Calculated properties

Calculations on scheelite WCaO₄ with HISS yield a theoretical width of the largest electronic gap close to EF of 6.707 eV and a theoretical energy of the lowest unoccupied state relative to the highest occupied state of 6.707 eV. Calculations on Si20C19Br (space group P3m1) with mBEEF (remark: doubtful) yield a largest local spin magnetic moment μ_spin of 0.023 μB. Calculations on Se-site Te (Te(Se)) in Rh₂AgSe₄ (rhodium silver selenide) (space group I4₁/amd) (1/16 substitution) with PBEsol yield a substitution energy of 0.2 eV. With HSE06, we obtain for a neutral Mo vacancy (V(Mo)) in Ti₂MoAl intermetallic (space group P4/mmm) (supercell size: 32 atoms) a density of states within about 0.4 eV of the Fermi energy of 0.534 states/eV per atom. With SevenNet-0+D3(BJ) (machine-learned potential), we obtain for Rb₂MgMnF₆ (rubidium magnesium manganese fluoride) (space group P4/mmm) (remark: not the ground state) an elastic modulus C44 of 31.93 GPa, a ν_VRH of 0.268, a polycrystalline P-wave velocity of 5.100 km s⁻¹, a shear sound speed (polycrystalline) of 2.869 km s⁻¹ and a ΘD (elastic) of 387.6 K. With MS-B86bl, we obtain for Hf-site Nb (Nb(Hf)) (site 4 of 4) in ordered Hf₀.₈₇₅Ti₀.₁₂₅C (space group C2/m) (1/14 substitution) a density of states within about 0.4 eV of the Fermi energy of 0.150 states/eV per atom. Calculations on Hf2Ti5N7 (space group R-3m) with LDA (remark: doubtful: it includes the strain energy of another functional's geometry) yield a formation energy per atom of -2.4 eV atom⁻¹. With SevenNet-l3i5 (machine-learned potential), we obtain for Co3Ni5Cu2 (space group P3m1) a bulk elastic modulus of 220 GPa. Calculations on Co-site Mo (Mo(Co)) in CoNiSi (cobalt nickel silicide) (space group Pnma) (12.5% Mo-doped) with PBEsol yield a density of states within about 0.4 eV of the Fermi energy of 0.830 states/eV per atom. With HSE06, we obtain for a (0001)-oriented surface of Au₂Cu₃ intermetallic (space group R3̄m) (film thickness 3.6 Å) (remark: doubtful: the k-mesh, or the interpolation on it, may be too coarse) a density of states within about 0.2 eV of the Fermi energy of 0.414 states/eV per atom. With HSE06, we obtain for HgCu₂GeS₂Te₂(110) (space group Fmm2) (film thickness 5.8 Å) a theoretical bandgap of 1.2 eV. Calculations on a (112̄0)-oriented surface of Cs₃GaF₆ (cesium gallium fluoride) (space group R3̄) (film thickness 10.1 Å) with HSE06 (remark: doubtful: the cells may differ in a second way, such as a distortion that only some of them made, so their differences needn't come from the stated change) yield an E_surf of 0.3 J/m². With r2SCAN, we obtain for Na substituting for Ta in Ba2BiTaO6 (space group R-3) (1 in 4) an a-axis length of 6.034 Å, a c-axis lattice parameter of 14.71 Å, an average bond length at the dopant site (6 nearest neighbors) of 2.209 Å and a lattice volume change on a per-atom basis of -2.003 %. With HSE06, we obtain for Cl-site I (I(Cl)) in SrHOCl (space group P6₃mc) (1/8 substitution) a theoretical width of the largest electronic gap close to EF of 5.755 eV and a theoretical energy of the lowest unoccupied state relative to the highest occupied state of 5.755 eV. With r2SCAN, we obtain for SnSTe (space group Imma) a density of states within about 0.4 eV of the Fermi energy of 0.201 states/eV per atom. Calculations on cubic Mg₂Ge with DD-r2SCANH yield a theoretical width of the largest electronic gap close to EF of 0.690 eV and a theoretical energy of the lowest unoccupied state relative to the highest occupied state of 0.690 eV. Experimentally, it has a band gap of 0.57 eV (optical indirect gap). Calculations on Cu₃Si₂ (copper silicide) (space group R3̄m) with PBEsol yield a density of states within about 0.2 eV of the Fermi energy of 0.255 states/eV per atom. With r2SCAN, we obtain for a neutral O vacancy (next to 3 Cd and 1 Cu) in CuCd6InO8 (space group P-42m) (32-atom cell, from the pure elements) (remark: doubtful: it relaxed to a cell whose proportions differ from the given one's by over 8%) an energy of formation of 2.4 eV. Calculations on barite-type KBF₄(100) (film thickness 13.0 Å) with PBEsol yield an electron affinity (EA) of 0.7 eV. With r2SCAN, we obtain for a neutral In vacancy (V(In)) (next to 4 Ag and 8 In) in AgIn₄ intermetallic (space group I4/mmm) (Ag-rich limit, 25-atom supercell) an energy of formation of 0.3 eV. Calculations on Co8Al3B (space group P422) with PBEsol+DMFT yield a long-time d-shell moment in the paramagnet (maximum over sites) of 0.569 μB, a largest instantaneous d-shell moment m_inst of 1.493 μB and a mass enhancement factor of 2.008. With HISS+SOC, we obtain for Cu substituting for Ag in Ag2CdGeSe2Te2 (space group C2) (1 in 8) a theoretical width of the largest electronic gap close to EF of 0.974 eV and a theoretical energy of the lowest unoccupied state relative to the highest occupied state of 0.974 eV. With PBEsol, we obtain for BiAl₂SbO₈ (space group Cmmm) a formation energy per atom of -2.0 eV atom⁻¹. Calculations on a (112̄0)-oriented surface of Be₆NiZn intermetallic (space group R3̄m) (film thickness 7.3 Å) with r2SCAN yield a nearest-neighbor distance averaged over all atoms of 2.194 Å, a separation of the film's two opposite outermost atomic planes of 6.571 Å and a minimum nearest-neighbour distance of 2.148 Å. Calculations on Ca-site La (La(Ca)) in calcium-intercalated graphite (CaC₆) (1/8 substitution) with vdW-DF2 yield a density of states within about 0.4 eV of the Fermi energy of 0.214 states/eV per atom. With r2SCAN+D3(BJ), we obtain for the (11-20) surface of Zr4ZnInC2 (space group P-6m2) (6.6 Å film) a theoretical bandgap of 0.0 eV. With optB88-vdW, we obtain for O-site F (F(O)) in double perovskite IrLaBa₂O₆ (space group R3̄) (1/18 substitution) (remark: doubtful: it includes the strain energy of another functional's geometry) a substitution energy of -1.2 eV. With PBEsol, we obtain for N substituting for O in Eu2OI2 (space group Ibam) (1 in 6) a M_tot per cell of 83 μB and a largest local spin magnetic moment μ_spin of 6.659 μB. With PBEsol, we obtain for Zr-site Ti (Ti(Zr)) in Y₃ZrO (yttrium zirconium oxide) (space group R3̄m) (1/7 substitution) a density of states within about 0.4 eV of the Fermi energy of 1.088 states/eV per atom, a spin polarization near EF of 1.19 %, a M_tot per cell of 1.668 μB and a largest local spin magnetic moment μ_spin of 1.429 μB. With MS2, we obtain for YCu₄Ga₂ intermetallic (space group I4/mmm) a theoretical bandgap of 0.0 eV. Calculations on Al₃CuNiPdHf₃ (space group P6̄) with BEEF-vdW yield a V/N of 17 Å³/atom. Calculations on a neutral Zr vacancy in ZrTi2O6 (space group C2) (36-atom cell) with HSE06 yield a theoretical energy of the lowest unoccupied state relative to the highest occupied state of 0.238 eV, a M_tot per cell of 2 μB and a largest local spin magnetic moment μ_spin of 0.427 μB.